Simulation summary

rhombohedral Rh4NiSi2 (R-3m, No. 166), Al substitutional on Si (AlSi), site fraction 1/8 by DFT (r2SCAN) → density of states N(E) averaged over approximately EF ± 0.4 eV 0.628 states/eV per atom, spin polarization near EF -27.71 %
hexagonal NbMoSe2Te2 (P-6m2, No. 187), neutral vacant Nb site (VNb), 24-atom supercell, elemental reference states by rev-vdW-DF2 → defect formation energy 4.3 eV
MgNi2Si2, (100) surface slab, thickness t ≈ 11 Å (ordered-cell indices), In substitution at the outermost Mg sites by DFT (PBEsol) → density of states N(E) averaged over approximately EF ± 0.2 eV 0.448 states/eV per atom
red lead (Pb3O4), Fe substitutional on Pb (FePb) (3-fold site), site fraction 1/12 by vdW-DF-cx (remark: doubtful: it includes the strain energy of another functional's geometry) → substitutional energy 1.0 eV
CaRhSn2 (Cmcm), (001) surface, 3.7 Å film by DFT-LDA → computed energy band gap 0.0 eV
orthorhombic Zn2GePbAs4 (Fmm2, No. 42) by hybrid DFT (HSE06) → density of states N(E) averaged over approximately EF ± 0.4 eV 0.052 states/eV per atom
tetragonal Ba2MnWO6 (I4/mmm, No. 139), N substitutional on O (NO), site fraction 1/18 by DFT (PBEsol) (remark: not the ground state; doubtful: the moment doesn't fit the electron count, so bands are partly filled on this k-mesh) → M_tot per cell 13.86 μ_B, maximum local spin moment 4.034 μ_B
Ta4VMn5 (P4/mmm), (101) surface, 8.8 Å film by DFT (r2SCAN) → density of states N(E) averaged over approximately EF ± 0.2 eV 0.592 states/eV per atom
tetragonal Y3ScAg2 (P4/mmm, No. 123) by PET-MAD-S 1.6 (machine-learned potential) (remark: without LO-TO splitting) → highest optical phonon frequency at Γ 178 cm-1
ordered Zr0.75Ti0.25S2, P substitutional on S (PS) (next to 1 Ti and 2 Zr) in a sheet, site fraction 1/24 by BEEF-vdW (remark: doubtful) → work function φ 6.7 eV
tetragonal RhPt3 (I4/mmm, No. 139) by mBEEF → density of states N(E) averaged over approximately EF ± 0.4 eV 1.530 states/eV per atom
monoclinic ZrVSe4 (P2_1, No. 4), (100) surface, 11.1 Å thick by optB88-vdW (remark: doubtful: it includes the strain energy of another functional's geometry) → γ_surf 0.0 J m-2
cubic RhIn2 (Fm-3m, No. 225), (111) surface, 10.9 Å thick by mBEEF (remark: doubtful) → density of states N(E) averaged over approximately EF ± 0.2 eV 0.503 states/eV per atom
rhombohedral Ag2RuBr6 (R-3, No. 148), 2D slab, thickness of 2 layers by BEEF-vdW → net spin moment 0.2 μB/atom
tetragonal MgLaSn (P4/nmm, No. 129), (100) surface, 4.6 Å thick by DFT (r2SCAN) → work function φ 3.2 eV
L12 VCo3, Pt substitutional on vanadium (Pt_V), site fraction 1/8 by DFT (PBEsol) → substitutional energy 2.0 eV
monoclinic Ca2Au9Sn (C2/m, No. 12), Cd substitutional on Au (CdAu) (6-fold site), site fraction 1/27 by r2SCAN+SOC (remark: doubtful: it includes the strain energy of another functional's geometry) → substitutional energy 0.0 eV
wurtzite CdSe (P6_3mc, No. 186) by Stillinger-Weber (force field) → V/N 28 Å³/atom; vs experimental value: volume = 28.05 Å³/atom (diffraction)
InGa7Te3Se5 (P3m1), neutral Te vacancy (site 3 of 3), 48-atom cell, from the pure elements by r2SCAN+D3(BJ) → defect formation energy 0.7 eV
rhombohedral CaPtF6 (R-3, No. 148) by hybrid DFT (HSE06) (remark: doubtful: it relaxed to a cell whose proportions differ from the given one's by over 8%) → computed max. energy gap near EF 5.029 eV, computed energy gap between occupied and unoccupied states 5.029 eV
tetragonal LaPt2B2C (I4/mmm, No. 139), P substitutional on C (PC), site fraction 1/5 by SOGGA → density of states N(E) averaged over approximately EF ± 0.4 eV 0.385 states/eV per atom
tetragonal Nb2TiMoC4 (I-4m2, No. 119), Fe substitutional on Mo (FeMo), site fraction 1/4 by hybrid DFT (HSE06) (remark: doubtful: it includes the strain energy of another functional's geometry) → substitutional energy 1.4 eV
monoclinic CaRu2S5O (Cm, No. 8) by SOGGA → density of states N(E) averaged over approximately EF ± 0.4 eV 0.447 states/eV per atom
orthorhombic TiGe (Cmcm, No. 63), (001) surface, 9.2 Å thick by r2SCAN+SOC → computed energy band gap 0.0 eV